Formula & Symmetry & Theory & Result & measured \\
\hline
N-Nb2O5 & C2/m & G0W0@r²SCAN & onset energy of fast electron-initiated impact ionization (G0W0) 9.07 eV; calculated G0W0 band gap used for the impact ionization rates 3.46 eV; onset energy of fast impact ionization for holes (G0W0) 16.1 eV; G_0W_0 lifetime τ$_{e}$ at E − E$_{CBM}$ = 15 eV 1.41 fs & Nb2O5 (amorphous): band gap = 3.4 eV \\
Zn3Se2S & Cc & G0W0@r²SCAN & onset energy of fast electron-initiated impact ionization (G0W0) 8.15 eV; calculated G0W0 band gap used for the impact ionization rates 3.01 eV; onset energy of fast impact ionization for holes (G0W0) 12.7 eV; G_0W_0 lifetime τ$_{e}$ at E − E$_{CBM}$ = 15 eV 0.69 fs & - \\
Cd$_{2}$Sn$_{2}$SbP$_{3}$ & No. 5 & G0W0@r²SCAN & onset energy of fast electron-initiated impact ionization (G0W0) 4.79 eV; calculated G0W0 band gap used for the impact ionization rates 0.75 eV; onset energy of fast impact ionization for holes (G0W0) 3.6 eV; G_0W_0 lifetime τ$_{e}$ at E − E$_{CBM}$ = 15 eV 0.49 fs & - \\
TiSn2O4 & P42/mbc & G0W0@r²SCAN & onset energy of fast electron-initiated impact ionization (G0W0) 5.54 eV; calculated G0W0 band gap used for the impact ionization rates 2.41 eV; onset energy of fast impact ionization for holes (G0W0) 6.0 eV; G_0W_0 lifetime τ$_{e}$ at E − E$_{CBM}$ = 15 eV 0.70 fs & optical gap = 1.5 eV (roughly, the onset of the photovoltage, at an unstated temperature, by surface photovoltage spectroscopy, on a powder) \\
ordered CdSe$_{0.875}$S$_{0.125}$ & No. 216 & G0W0@r²SCAN & onset energy of fast electron-initiated impact ionization (G0W0) 7.51 eV; calculated G0W0 band gap used for the impact ionization rates 1.70 eV; G_0W_0 lifetime τ$_{e}$ at E − E$_{CBM}$ = 15 eV 0.65 fs & - \\
Sn3S2Br2 & C2/m & G0W0@r²SCAN & onset energy of fast electron-initiated impact ionization (G0W0) 5.22 eV; calculated G0W0 band gap used for the impact ionization rates 1.67 eV; onset energy of fast impact ionization for holes (G0W0) 4.8 eV; G_0W_0 lifetime τ$_{e}$ at E − E$_{CBM}$ = 15 eV 0.51 fs & - \\
Sr$_{3}$WO$_{6}$ & No. 14 & G0W0@r²SCAN & onset energy of fast electron-initiated impact ionization (G0W0) 9.62 eV; calculated G0W0 band gap used for the impact ionization rates 5.21 eV; onset energy of fast impact ionization for holes (G0W0) 14.1 eV; G_0W_0 lifetime τ$_{e}$ at E − E$_{CBM}$ = 15 eV 1.26 fs & - \\
HgSi$_{8}$S & No. 160 & G0W0@r²SCAN & onset energy of fast electron-initiated impact ionization (G0W0) 5.32 eV; calculated G0W0 band gap used for the impact ionization rates 1.45 eV; onset energy of fast impact ionization for holes (G0W0) 4.9 eV; G_0W_0 lifetime τ$_{e}$ at E − E$_{CBM}$ = 15 eV 0.49 fs & - \\